At the AM05 level, tetragonal Cs2PdH4 (I4/mmm, No. 139) shows a calculated band gap of 2.55 eV.
According to HISS+SOC, the (110) surface of cubic Ca2PdAu (Fm-3m, No. 225) (12.5 Å thick film) has a calculated band gap of 0.00 eV.
According to HSE06+D3(BJ), a sheet of Sn3Ge2S5Se5 (Cm) (1 layer) has a calculated band gap of 1.20 eV.
According to HSE06, the (010) surface of orthorhombic Ca4AuSnN2 (Amm2, No. 38) (8.7 Å thick film) has a calculated band gap of 0.00 eV.
According to HSEsol, a slab model of the (110) surface of Mg2Sc3Ni2 (thickness t ≈ 11 Å (ordered-cell indices), In substitution at the outermost Mg sites) has a calculated band gap of 0.00 eV.
According to r²SCAN, a slab model of the (100) surface of Hf2TaSi2 (~14 Å thick, indexed on the ordered crystal's axes) has a calculated band gap of 0.00 eV.
At the evGW0@r²SCAN level, monoclinic PbSnSe2 (P21/m, No. 11) shows a calculated band gap of 0.60 eV.
At the HSE06 level, the (100) surface of tetragonal In3Al2AsSb4 (I-4m2, No. 119) (6.7 Å thick film) shows a calculated band gap of 0.42 eV.
According to r²SCAN+rVV10, the (001) surface of monoclinic Mg5Pd6Sn (P2/m, No. 10) (13.2 Å thick film) has a calculated band gap of 0.00 eV.
At the r²SCAN level, rhombohedral Na3LaCl6 (R-3, No. 148) shows a calculated band gap of 5.16 eV.
At the HISS level, Mg3CdTe4 (Pm-3m) shows a calculated band gap of 0.00 eV. Experiment gives Mg3CdTe4 (alloy, F-43m) a band gap of 2.8 eV (film).
According to PBEsol, tetragonal TiMnCu4Ga2 (P4/mmm, No. 123) has a calculated band gap of 0.00 eV.
At the LDA level, tetragonal AlBN2 (P-4m2, No. 115) shows a calculated band gap of 2.55 eV.
According to r²SCAN+D4, monoclinic BiSbTe3 (P21/m, No. 11) has a calculated band gap of 0.50 eV.
At the SG4 level, orthorhombic Ba2IrO3 (Immm, No. 71) shows a calculated band gap of 0.00 eV.
At the PBEsol level, the (11-20) surface of trigonal PbRu2O6 (P-31m, No. 162) (10.5 Å thick film) shows a calculated band gap of 0.00 eV.